First-principles data

With DFT (PBEsol), we obtain for L21 Co₂MnGe a cell volume per atom of 11.4 Å3/atom.
Calculations on Sr2TiHfO6 (P4/mmm) with DFT (PBEsol) yield a cell volume per atom of 12.8 Å3/atom.
Calculations on NiCu₂Zn (P4/mmm) with optB86b-vdW yield a cell volume per atom of 11.7 Å3/atom. When it is measured, the volume is 12.01 Å³/atom (diffraction).
Calculations on Pb6SnS7 (R-3) with DFT (PBEsol) yield a cell volume per atom of 25.4 Å3/atom.
Calculations on hexagonal InN with DFT (PBE) yield a cell volume per atom of 16.1 Å3/atom. When InN (P63mc) is measured, the volume is 15.39 Å³/atom (diffraction).
Calculations on Ag₅CoSn₂ (Pmm2) (under 2.5 GPa) with PET-OMat-S (machine-learned potential) yield a cell volume per atom of 17.8 Å3/atom.
Calculations on Te-I with PBEsol+D3(BJ) yield a cell volume per atom of 31.2 Å3/atom. Experiment gives it a volume of 33.94 Å³/atom (diffraction).
With PBE+U, we obtain for Ag₃MnI₆O₁₈ (P1̄) a cell volume per atom of 15.5 Å3/atom. In the lab, Ag3MnI6O18 (P-1) shows a volume of 14.88 Å³/atom (293 K, diffraction).
With DFT (PBEsol), we obtain for Ga₂Al₂GeO₈ (C2/m) (-0.5% uniaxial strain parallel to [010]) a cell volume per atom of 10.3 Å3/atom.
Calculations on CoCuNi (P3m1) with MACE-MPA-0 (machine-learned potential) yield a cell volume per atom of 11.3 Å3/atom.
Calculations on ScIn3N4 (Cm) (+2.4% biaxial strain in the (001) plane) with PET-OMat-S+D3(BJ) (machine-learned potential) yield a cell volume per atom of 15.7 Å3/atom.
With DFT (PBE), we obtain for NiO (Fm-3m) (-3% biaxial strain in the (110) plane) a cell volume per atom of 9.1 Å3/atom. When unstrained NiO (Fm-3m) is measured, the volume is 9.12 Å³/atom (diffraction).
Calculations on L10 NiCu (-1% uniaxial strain parallel to [110]) with PET-OMat-S (machine-learned potential) yield a cell volume per atom of 11.2 Å3/atom.
Calculations on Hf₂Zr₃TaN₆ (P3m1) with SCAN yield a cell volume per atom of 11.5 Å3/atom.
With MACE-MPA-0 (machine-learned potential), we obtain for cubic perovskite CsPbF₃ ((001) plane strained biaxially by +1%) a cell volume per atom of 24.0 Å3/atom. Measurements on unstrained CsPbF3 (Pm-3m) find a volume of 21.77 Å³/atom (diffraction).
With DFT (PBE), we obtain for ZnSe (Fm-3m) a cell volume per atom of 19.4 Å3/atom. In the lab, ZnSe (F-43m) shows a volume of 22.76 Å³/atom (diffraction).
Calculations on GaCu₃ (Pm3̄m) with DFT (PBE) yield a cell volume per atom of 12.8 Å3/atom.
Calculations on HfSSe (P3m1) with rev-vdW-DF2 yield a cell volume per atom of 23.4 Å3/atom.
With DFT (PBE), we obtain for GeZrO₄ (P4̄m2) a cell volume per atom of 11.1 Å3/atom. Experimentally, GeZrO4 (I41/a) has a volume of 10.41 Å³/atom (diffraction).
Calculations on ScAlO3 (C2/m) with DFT (PBE) yield a cell volume per atom of 10.7 Å3/atom. Experimentally, ScAlO3 (Pnma) has a volume of 9.30 Å³/atom (293 K, diffraction).
Calculations on Pt₃IrSi₄ (Cm) (-1% uniaxial strain parallel to [001]) with r2SCAN meta-GGA yield a cell volume per atom of 14.8 Å3/atom.
With PET-MAD-S 1.6 (machine-learned potential), we obtain for SiGe (R3m) a cell volume per atom of 21.4 Å3/atom.
Calculations on TaNb₃N₄ (Pmm2) ((001) plane strained biaxially by -0.5%) with DFT (PBEsol) yield a cell volume per atom of 10.4 Å3/atom.
With PBE+D4+U, we obtain for Cs2CuAlBr6 (Fm-3m) a cell volume per atom of 29.2 Å3/atom.